Calculated properties

r²SCAN predicts that PtGaGe (F-43m) has a shear elastic modulus of 24 GPa and an elastic modulus (E) of 68 GPa.
r²SCAN predicts that HfMoN$_2$ (Pnma, no. 62) has a mass per unit volume of 11.59 g cm⁻³, an E$_{compound}$ − E$_{competing}$ phases of 15 meV atom⁻¹, a cohesion energy of 6.65 eV per atom and a total DOS at the Fermi energy of 0.25 per eV per atom.
r2SCAN+rVV10 gives GeTe$_3$ (P1, no. 1) a volume of 31.1 Å3/atom.
HSE predicts that Ca$_3$Au$_2$Bi$_2$ (Immm, no. 71) has a calculated bandgap energy of 0.00 eV.
a constant relaxation time in r2SCAN with spin-orbit coupling predicts that chalcopyrite BeSnAs$_2$ (I$\bar{4}$2d, no. 122) (temperature: 300, doping: 20) has a CRTA Seebeck coefficient α at an n-type carrier density of 10²⁰ cm⁻³ and 300 K of -94 uV/K and a S (p-type, 10²⁰ cm⁻³, 300 K, constant τ) of 96 uV/K.
r²SCAN predicts that gamma-B has a total magnetic moment per atom of 0.00 μB/atom.
r²SCAN gives Sc$_6$Ru$_5$Sn (Immm, no. 71) a ΔH$_f$ of -0.63 eV per atom.
HSE gives NaInS$_2$ (R$\bar{3}$m, no. 166) a calculated direct gap E$_g$^dir of 3.03 eV and a calculated E$_g$ (with SOC) of 2.80 eV. When it is measured, the band gap is 2.3 eV.
GGA-PBEsol predicts that Li$_2$PdAl (F$\bar{4}$3m, no. 216) has a ΔH$_f$ of -0.51 eV per atom.
r2SCAN, against HSE06's band edges predicts that interstitial O in Zn3Mo2O9 (P21/m) has an acceptor level above the VBM of 2.17 eV and a depth of the deepest CTL from the closest band edge of 2.24 eV.
r²SCAN gives Hf$_2$VFeAl$_2$ (Cmcm, no. 63) a bulk elastic modulus of 125 GPa.
r2SCAN+U gives Li2VSiO5 (P4/nmm) a volume of 9.9 Å3/atom. Experimentally, it has a volume of 9.98 Å³/atom (293 K, diffraction).
GGA-PBEsol predicts that Sc$_3$Hf$_5$N$_8$ (R$\bar{3}$m, no. 166) has a ΔH$_f$ of -2.02 eV per atom.
r2SCAN+rVV10 gives La$_3$Pd$_2$Cu$_3$ (Cmcm, no. 63) a mass per unit volume of 7.67 g cm⁻³, an E$_{compound}$ − E$_{competing}$ phases of 35 meV atom⁻¹, a cohesion energy of 4.70 eV per atom and a total DOS at the Fermi energy of 0.64 per eV per atom.
r2SCAN+rVV10 gives BaCuSe2 (P21/c) a volume of 24.8 Å3/atom.
RPBE predicts that a (111)-oriented surface of MnIr$_7$ (Fm$\bar{3}$m, no. 225) has a hydrogen adsorption energy calculated with the RPBE functional of -0.407 eV.